Compound & Space group & Case & experimental value & Theory & Remark & V/N [Å³ per atom] \\
\hline
trigonal Se & P3221 & -2.25% uniaxial strain along [11-20] & unstrained Se (P3221): volume 27.10 Å³/atom (diffraction) & rVV10 & - & 26.4 \\
Ta$_2$ScYO$_8$ & P2, No. 3 & (001)-plane biaxial strain: -1.6% & - & SevenNet-l3i5 (machine-learned potential) & - & 12.3 \\
LiPF$_6$ & R$\bar{3}$, No. 148 & (0001)-plane biaxial strain: +3% & - & PET-OMAD-S (machine-learned potential) & - & 11.9 \\
PHF$_2$ & P2$_1$2$_1$2$_1$, No. 19 & - & - & r2SCAN+D3(BJ) & - & 12.2 \\
CuPt-ordered InGaP2 & R3m & +0.5% uniaxial strain along [0001] & - & PET-OMat-S (machine-learned potential) & - & 23.7 \\
Hf$_4$CN$_3$ & C2/m, No. 12 & C2/m starting geometry (form 2) & - & PET-MAD-S 1.6 (machine-learned potential) & - & 11.9 \\
NbW & Cmmm & at 12 GPa & - & PET-MAD-S 1.6 (machine-learned potential) & - & 15.9 \\
PtNi & P2, No. 3 & - & - & MEAM (force field) & - & 13.1 \\
ordered In$_{0.5}$Al$_{0.5}$N & P3m1, No. 156 & - & - & PET-OMat-S (machine-learned potential) & - & 13.2 \\
ordered Sn$_{0.5}$Ge$_{0.5}$O$_2$ & Pmn2$_1$, No. 31 & uniaxial [100] strain of +1.5% & - & rigid-ion Morse (force field) & - & 10.7 \\
In$_3$BN$_4$ & P3m1, No. 156 & - & - & DFT (PBE) & - & 13.6 \\
TaCu$_2$LaBa$_2$O$_8$ & P4/mmm, No. 123 & - & volume 13.55 Å³/atom (diffraction) & MACE-MPA-0 (machine-learned potential) & - & 14.1 \\
MoCrO6 & Amm2 & +0.75% biaxial strain in the (001) plane & - & DFT (PBEsol) & - & 13.8 \\
NaCl-type YS & - & - & volume 20.65 Å³/atom (diffraction) & DFT (PBE) & - & 21.1 \\
MnTiSr$_2$O$_6$ & P4/mmm, No. 123 & (001)-plane biaxial strain: -1.6% & - & DFT (PBEsol) & not the ground state & 11.1 \\
AgCaAs & P6$_3$/mmc, No. 194 & - & AgCaAs (P-62m): volume 21.32 Å³/atom (diffraction) & DFT (PBEsol) & - & 21.7 \\
MgCaS$_2$ & R$\bar{3}$m, No. 166 & - & - & PW91 & - & 20.5 \\
Pt3HgO6 & Cmmm & - & - & DFT (r2SCAN) & - & 12.0 \\
ordered NbAs$_{0.5}$P$_{0.5}$ & Pc, No. 7 & (001)-plane biaxial strain: -0.75% & - & DFT (PBE) & - & 16.7 \\
PbSiO4 & C2221 & - & - & SevenNet-0 (machine-learned potential) & - & 18.6 \\
HfPtSe4 & C2/m & -2.4% biaxial strain in the (100) plane & - & r2SCAN+D3(BJ) & - & 22.9 \\
NiCoHf$_3$Si$_3$ & Amm2, No. 38 & (001)-plane biaxial strain: -1.6% & - & SevenNet-0 (machine-learned potential) & - & 15.1 \\
α-GaLiO$_2$ & - & - & GaLiO2 (Pna21): volume 10.75 Å³/atom (diffraction) & DFT-LDA & - & 8.7 \\
fcc Pt & - & - & volume 15.08 Å³/atom (diffraction) & SCAN & - & 14.8 \\